Simulation summary

At the SevenNet-l3i5+D3(BJ) (machine-learned potential) level, ordered SnS0.75Se1.25 (#8) (+2% biaxial strain in the (100) plane) shows a volume per atom of 25.2 Å^3/atom. Experimentally, unstrained Ni3Fe (Pm-3m) has a volume of 11.14 Å³/atom (diffraction). According to EAM (force field), L12 Ni3Fe (+1.6% biaxial strain in the (110) plane) has a volume per atom of 10.6 Å^3/atom. Experiment gives LaFeO3 (Pnma) at ambient pressure a volume of 12.10 Å³/atom (50 K, diffraction). According to GGA-PBEsol, lanthanum orthoferrite (#221) (at 20 GPa) has a volume per atom of 10.1 Å^3/atom. At the PET-OMAD-S (machine-learned potential) level, Na2BaMgPNO8 (#143) shows a volume per atom of 11.8 Å^3/atom. At the GGA-PBE level, RhPt (R-3m) (-1.5% biaxial strain in the (10-10) plane) shows a volume per atom of 14.6 Å^3/atom. At the GGA-PBE level, TiV2NbSi8 (Pmm2) shows a volume per atom of 13.9 Å^3/atom. At the GGA-PBE level, SnSi5C6 (#156) (-1.5% biaxial strain in the (0001) plane) shows a volume per atom of 11.1 Å^3/atom. At the PET-OMAD-S+D3(BJ) (machine-learned potential) level, ordered InTe0.5Se0.5 (#187) shows a volume per atom of 30.2 Å^3/atom. According to SevenNet-0+D3(BJ) (machine-learned potential), ordered MoSe1.25Te0.75 (#6) (-1% biaxial strain in the (001) plane) has a volume per atom of 21.7 Å^3/atom. When unstrained BaBiO3 (C2/m) is measured, the volume is 16.42 Å³/atom (diffraction). According to GGA-PBEsol, monoclinic barium bismuthate (#12) (-2.4% biaxial strain in the (010) plane) has a volume per atom of 15.9 Å^3/atom. At the MACE-MPA-0 (machine-learned potential) level, Co3Ni4Cu (#156) (-3% biaxial strain in the (10-10) plane) shows a volume per atom of 10.7 Å^3/atom. In the lab, SrO (Fm-3m) shows a volume of 14.99 Å³/atom (diffraction). According to DFT-LDA, strontia (#194) (started as wurtzite) has a volume per atom of 19.4 Å^3/atom.